DFT results

Q: What does r2SCAN give for trigonal Pt2LaCaP2 (space group P-3m1)?
A: The bulk modulus is 108 GPa.

Task: estimate the r2SCAN result for tetragonal Hg6Pr (space group P4/mmm).
Answer: formation energy -0.26 eV/atom

Task: estimate the r2SCAN result for rhombohedral YLi4As2 (space group R-3m).
Answer: root-mean-square Fermi velocity 5.25 10⁵ m/s, plasma frequency along a 3.03 eV, plasma frequency along b 3.03 eV and plasma frequency along c 3.40 eV

Task: estimate the Boltzmann equation in PBEsol result for orthorhombic MgSiN2 (space group Pna21) (temperature: 300).
Answer: mean lattice thermal conductivity at 300 K by the Boltzmann equation in PBEsol 52.38 W/(m K), lattice thermal conductivity in its worst direction at 300 K by the Boltzmann equation in PBEsol 47.86 W/(m K), ratio of the best direction's lattice thermal conductivity to the worst's at 300 K by the Boltzmann equation in PBEsol 1.15, mean width of the phonons, as a share of their frequency, at 300 K by the Boltzmann equation in PBEsol 0.44 % and share of the lattice thermal conductivity that is tunnelling between modes at 300 K by the Boltzmann equation in PBEsol 0.65 %
When it is measured, the thermal conductivity is 23 W/(m K) (ceramic, 300 K).

Q: What does r2SCAN+rVV10 give for Cd4Se3S (space group I-42m)?
A: The formation energy is -0.74 eV/atom.

Task: estimate the PBEsol result for chalcopyrite GaCuS2 (temperature: 300).
Answer: lattice thermal conductivity in its best direction at 300 K by the Boltzmann equation in PBEsol 15.53 W/(m K), mean lattice thermal conductivity with one isotope of each element at 300 K by the Boltzmann equation in PBEsol 14.94 W/(m K), share of the heat-carrying phonons' scattering that is by four-phonon collisions at 300 K by the Boltzmann equation in PBEsol 15.5 %, free path beyond which half of the heat is carried at 300 K by the Boltzmann equation in PBEsol 254.2 nm, lattice thermal conductivity along a at 300 K by the Boltzmann equation in PBEsol 14.45 W/(m K) and lattice thermal conductivity along b at 300 K by the Boltzmann equation in PBEsol 14.45 W/(m K)
In the lab, it shows a thermal conductivity of 9.3 W/(m K) (295 K).

Q: What does r2SCAN+rVV10 give for hexagonal TcSc3 (space group P63/mmc)?
A: The width of the hyperbolic range of photon energy is 0.00 eV, the chroma C* is 2, the lightness L* is 82, the redness a* is 1, the yellowness b* is 0.0 and the least plasma energy over polarisations is 3.14 eV.

Task: estimate the strained cells' stresses (r2SCAN+rVV10) result for orthorhombic BaTeS3 (space group Pnma).
Answer: longitudinal modulus, as AMSET was given it 54 GPa